Calculated properties

GdSn$_{22}$SbO$_{48}$ (Cm, no. 8)
functional: DFT (r2SCAN)
remark: the magnetic order is undecided
largest atomic moment: 6.81 μB
magnetisation: 0.09 T
lead of parallel spins over the best other order: 0.0 meV per magnetic atom

MnGeN$_2$ (Pna2$_1$, no. 33)
functional: hybrid DFT (HSE06)
largest atomic moment: 4.01 μB
magnetisation: 0.00 T
lead of parallel spins over the best other order: -163 meV per magnetic atom
experiment: ordered moment = 3.5 μB (for Mn, 298 K)

Ca$_5$Te$_3$ (P4/nmm, no. 129)
functional: r2SCAN+rVV10
largest atomic moment: 0.07 μB
magnetisation: 0.00 T
size of the spin polarisation at Fermi level: 10 %
lead of parallel spins over the best other order: 32 meV per magnetic atom

La$_5$NiBi$_3$ (P$\bar{6}$2m, no. 189)
functional: DFT (r2SCAN)
largest atomic moment: 0.23 μB
magnetisation: 0.00 T
size of the spin polarisation at Fermi level: 0.00 %
lead of parallel spins over the best other order: -7 meV per magnetic atom

Zn13CrO14 (P1)
functional: DFT-PBEsol
largest atomic moment: 2.51 μB
magnetisation: 0.00 T
size of the spin polarisation at Fermi level: 0.00 %
lead of parallel spins over the best other order: -7 meV per magnetic atom

W18ReS35 (P3m1)
functional: r2SCAN+rVV10
largest atomic moment: 2.20 μB
magnetisation: 0.00 T
lead of parallel spins over the best other order: -1 meV per magnetic atom

Cu$_3$CdO$_4$ (Pm$\bar{3}$n, no. 223)
functional: r2SCAN+U
largest atomic moment: 0.60 μB
magnetisation: 0.00 T
lead of parallel spins over the best other order: -70 meV per magnetic atom

KMn$_5$Ge$_3$ (P4/mmm, no. 123)
functional: DFT (r2SCAN)
largest atomic moment: 3.79 μB
magnetisation: 0.81 T
size of the spin polarisation at Fermi level: 34 %
lead of parallel spins over the best other order: -87 meV per magnetic atom

V6O7 (R-3)
functional: hybrid DFT (HSE06)
largest atomic moment: 2.03 μB
magnetisation: 0.00 T

Mn5Ga12 (Amm2)
functional: DFT (r2SCAN)
largest atomic moment: 3.78 μB
magnetisation: 0.17 T
size of the spin polarisation at Fermi level: 17 %

BC9N2 (Pm)
functional: r2SCAN+rVV10
largest atomic moment: 0.09 μB
magnetisation: 0.02 T
size of the spin polarisation at Fermi level: 4 %

Nd$_2$NiO$_4$ (I4/mmm, no. 139)
functional: r2SCAN+U
remark: 4f moments left out
largest atomic moment: 1.59 μB
magnetisation: 0.00 T
lead of parallel spins over the best other order: -153 meV per magnetic atom
experiment: Nd2NiO4 (low-temperature tetragonal (LTT) Ruddlesden-Popper, P42/ncm): ordered moment = 3.2 μB (powder, for Nd, 1.5 K, earlier experiment)

Mn$_2$GeO$_6$ (Cmmm, no. 65)
functional: DFT (r2SCAN)
largest atomic moment: 2.42 μB
magnetisation: 0.00 T
lead of parallel spins over the best other order: -42 meV per magnetic atom

MnTa$_3$S$_6$ (P6$_3$22, no. 182)
functional: DFT (r2SCAN)
largest atomic moment: 4.15 μB
magnetisation: 0.28 T
size of the spin polarisation at Fermi level: 42 %
lead of parallel spins over the best other order: 18 meV per magnetic atom

PdAsO$_4$ (P2/m, no. 10)
functional: DFT (r2SCAN)
largest atomic moment: 0.49 μB
magnetisation: 0.00 T
lead of parallel spins over the best other order: -62 meV per magnetic atom

ScMn$_2$ (Cmcm, no. 63)
functional: DFT (r2SCAN)
largest atomic moment: 3.37 μB
magnetisation: 0.01 T
size of the spin polarisation at Fermi level: 25 %